First-principles data

formula, space group, system, theory, remark, result, experiment
cesium chromium oxide (Cs₂CrO₄), "Pnma, orthorhombic", -, LAK, -, ΔEf -2.19 eV/atom, "formation enthalpy = -1429 kJ/mol, or -2.116 eV/atom (orthorhombic)"
iron silicide (Fe₃Si), "Fm3̄m, cubic", -, RPBE, -, longitudinal wave velocity vl 6.60 km/s; transverse sound velocity 3.42 km/s; Debye temperature θD 496 K, Debye temperature = 435 K
tetragonal CsO₂, -, -, RPBE, -, magnetic moment 0.33 μB per atom, -
orthorhombic GeS, -, -, LAK, -, lattice parameter a 11.385 Å; b-axis length 3.615 Å; c-axis lattice parameter 4.783 Å, "a = 10.47, b = 3.64, c = 4.3 Å (295 K, on the paper's own axes)"
cesium bismuth telluride (CsBi₄Te₆), "C2/m, monoclinic", -, optB86b-vdW, -, lattice parameter a 52.024 Å; b-axis length 4.412 Å; c-axis lattice parameter 14.476 Å; β 101.44 degrees, "a = 51.92, b = 4.402, c = 14.512 Å (single crystal, 293 K, single-crystal X-ray diffraction, on the paper's own axes)"
strontium chromium oxide (Sr₃Cr₂O₈), "R3̄m, rhombohedral", -, r2SCAN+U, -, theoretical electronic band gap 0.50 eV, -
CeCoIn₅ intermetallic, "P4/mmm, tetragonal", -, DFT-PBE, -, magnetic moment 0.13 μB per atom, -
Na₂Ti₂Sb₂O, "I4/mmm, tetragonal", -, SCAN, in its own antiferromagnetic order, magnetic moment 0.00 μB per atom, -
UO2, Fm-3m, -, revTPSS, -, volume per atom 13.0 Å3/atom, volume = 13.63 Å³/atom (diffraction)
NH6AsO4, I-42d, -, revPBE, "of the electrons alone, at long wavelengths", index of refraction 1.56; birefringence 0.0833, "refractive index = 1.5754 (at 300 nm, along c)"
K₂Mg(CO₃)₂, "R3̄m, rhombohedral", -, HSEsol, -, rigidity modulus μ of the isotropic aggregate 29.1 GPa; isotropic modulus of elasticity E 75.6 GPa; aggregate Poisson's ratio 0.297; elastic tensor component C11 179 GPa; elastic tensor component C12 55.4 GPa; elastic tensor component C13 29.2 GPa, -
iron silicide (FeSi₂), "Cmce, orthorhombic", -, RPBE, -, Fe spin moment 0.00 Bohr magnetons, -
argyrodite-type Ag₇AsS₆, -, -, r2SCAN-L, -, ΔEf -0.14 eV/atom, formation enthalpy = -201 kJ/mol (by electromotive force measurements)
PbSiO₃, "P2/c, monoclinic", -, DFT (LDA), -, lattice parameter a 11.038 Å; b-axis length 6.937 Å; c-axis lattice parameter 12.791 Å; β 119.45 degrees, "a = 11.195, b = 7.037 Å (single crystal, single-crystal X-ray diffraction, on the paper's own axes)"
yttrium chromium oxide (YCrO₄), "I4₁/amd, tetragonal", -, r2SCAN+U, -, magnetic moment 0.17 μB per atom, -
V₂CAs MAX phase, -, -, optB88-vdW, -, longitudinal wave velocity vl 7.34 km/s; transverse sound velocity 4.19 km/s; Debye temperature θD 601 K, "Debye temperature = 444 K (211 MAX phase, calorimetric)"
rhodochrosite (MnCO3), R-3c, -, optB88-vdW, -, rigidity modulus μ of the isotropic aggregate 45.5 GPa; isotropic modulus of elasticity E 119 GPa; aggregate Poisson's ratio 0.313; elastic tensor component C11 208 GPa; elastic tensor component C12 88.2 GPa; elastic tensor component C13 71.0 GPa, "C11 = 224 GPa (Brillouin scattering), C12 = 93 GPa (Brillouin scattering), C13 = 76 GPa (Brillouin scattering)"
hcp Hf, P63/mmc, -, DFT-r2SCAN, -, rigidity modulus μ of the isotropic aggregate 62.2 GPa; isotropic modulus of elasticity E 158 GPa; aggregate Poisson's ratio 0.267; elastic tensor component C11 196 GPa; elastic tensor component C12 74.8 GPa; elastic tensor component C13 67.5 GPa, "shear modulus = 56 GPa (hcp, polycrystal, 298 K), Young's modulus = 138 GPa (hcp), Poisson's ratio = 0.26 (hcp), C11 = 181.1 GPa (single crystal, 298 K), C12 = 74.7 GPa (hcp, single crystal, 73 K, contains 4.1 mass% Zr), C13 = 66.1 GPa (α, hcp, single crystal, 298 K, adiabatic)"
hauerite (MnS2), Pa-3, -, r2SCAN+rVV10, -, lattice parameter a 6.024 Å, "a = 6.102 Å (pyrite, 298 K, natural hauerite)"
LiH, Fm-3m, -, DFT-HSE06, -, volume per atom 8.0 Å3/atom, volume = 8.45 Å³/atom (diffraction)
CoP₃ skutterudite, -, geometry: r2SCAN, HSE06 with spin-orbit coupling, -, theoretical electronic band gap 0.16 eV, optical gap = 0.45 eV (at an unstated temperature)
scheelite-type KIO₄, -, -, r2SCAN+D4, -, εs 5.7, "static permittivity = 5.09 (scheelite structure, polycrystal, 298 K)"
copper aluminum oxide (CuAl₂O₄), "Fd3̄m, cubic", -, DFT-PBEsol, -, ΔEf -2.32 eV/atom, "formation enthalpy = -1823 kJ/mol, or -2.6984 eV/atom (298 K)"
neodymium telluride (NdTe₂), "P4/nmm, tetragonal", -, r2SCANh, -, ΔEf -1.53 eV/atom, -